In₂SeS [P6₃mc, hexagonal] by PET-MAD-S 1.6+D3(BJ) (machine-learned potential) → cell volume per atom 27.8 Å3/atom
Sc₃BiO₄Se₂ [Amm2, orthorhombic] by PBEsol → ρ 6.064 g/cm3, avg. NN distance r_NN 2.285 Å, a-axis length 5.187 Å, unit-cell edge length b 5.183 Å, unit cell dimension c 11.53 Å, mean Bi–neighbor distance (4 nearest neighbors) 2.303 Å
In₂AlP₂Sb (010) [Imm2, orthorhombic], 4.3 Å thick by r2SCAN+D4 → electron affinity (EA) 3.42 eV
Pb₃C₂Ge [P3m1, trigonal], B-on-C substitution (site 2 of 2), B doping level: 25% by PBE+D3 → density of states within about 0.4 eV of the Fermi energy 0.256 states/eV per atom
portlandite (CaH₂O₂), 2D sheet, 3 ML by PET-OMat-S+D3(BJ) (machine-learned potential) → cleaving energy 0.61 J/m²
Cd₂SSe [P3m1, trigonal] by PBE0 → calculated width of the largest electronic gap close to E_F 2.451 eV, calculated E_LUMO − E_HOMO 2.451 eV
zinc-blende CdSe [F-43m], (110) surface, 6.6 Å film by LDA → valence band maximum below the vacuum level 5.84 eV; vs measured: CdSe (phase not stated): ionisation energy 6.62 eV (single crystal, (110) face, 1x1 surface)
PtNiGeSi [P4mm], (110) surface, 7.0 Å film by PBEsol → γ_surf 0.93 J/m²
CuAg₄Al [Pm, monoclinic] by EAM (force field) → cell volume per atom 16.2 Å3/atom
GaAlSb2 [Cm], (010) surface, 5.6 Å film by r²SCAN → work function 4.47 eV
palladium diselenide (100) [Pa3̄, cubic], 12.4 Å thick by LDA → work function 5.08 eV; vs measured: PdSe2 (puckered pentagonal layered, Pbca): work function 4.88 eV (film, 20 layers, Kelvin probe force microscopy)
rocksalt rubidium bromide (110) [Fm3̄m, cubic], 9.7 Å thick by PBEsol → valence band maximum below the vacuum level 5.52 eV
TiBe [Imma] by PET-OMat-S (machine-learned potential) → cell volume per atom 12.7 Å3/atom
Mg₄SnSiO₈ [F4̄3m, cubic] by HSE06 → calculated band gap 4.98 eV
WMoSe₂STe, 2D sheet by HSE06@PBE (remark: doubtful) → valence band maximum below the vacuum level 5.72 eV
β-silicon nitride by PBEsol → calculated minimum vertical band gap 4.308 eV; vs measured: Si3N4 (c (cubic), Fd-3m): band gap 4.8 eV